Simulation summary

Task: estimate the r²SCAN+rVV10 result for ZrSnS3Se in P3m1 (-0.75% biaxial strain in the (0001) plane).
Answer: effective mass of electrons 0.54 m_e

Task: estimate the PET-OMat-S (machine-learned potential) result for tetragonal manganese distannide in I4/mcm ((100) in-plane biaxial strain of -2.25%, no out-of-plane cell relaxation).
Answer: strain energy Es 13.66 meV per atom and mean in-plane stress σ∥ (positive = tensile) -5.147 GPa

Task: estimate the PET-OMat-S (machine-learned potential) result for tetragonal TiVO₄ in I4̄m2.
Answer: lowest zone-centre optic mode frequency (negative when imaginary) 89.87 1/cm

Task: estimate the PBEsol result for trigonal ScCu₂GaO₄ in P3̄m1.
Answer: effective mass of electrons 0.47 m_e

Task: estimate the MACE-MPA-0 (machine-learned potential) result for LiHS in Pmc21 (-3% uniaxial strain along [010]).
Answer: average volume per atom 15.7 Å^3/atom
Measurements on unstrained LiHS (Pmc21) find a volume of 15.81 Å³/atom (diffraction).

Task: estimate the LDA result for orthorhombic YAlZrO₅ in Amm2 (pressure: 6 GPa).
Answer: effective mass of electrons 0.66 m_e

Q: What does PBE give for cubic ScPtSb in F4̄3m (lattice parameters set to ScNiSb values)?
A: The G_VRH is 69.43 GPa, the E_VRH is 186.8 GPa, the elastic tensor component C11 is 277.1 GPa, the elastic tensor component C12 is 162.4 GPa and the elastic tensor component C44 is 78.90 GPa.

Task: estimate the PBEsol result for monoclinic InGaAlP₃ in Cm (biaxially strained by +0.8% in the (100) plane) (remark: doubtful).
Answer: effective mass of electrons 0.35 m_e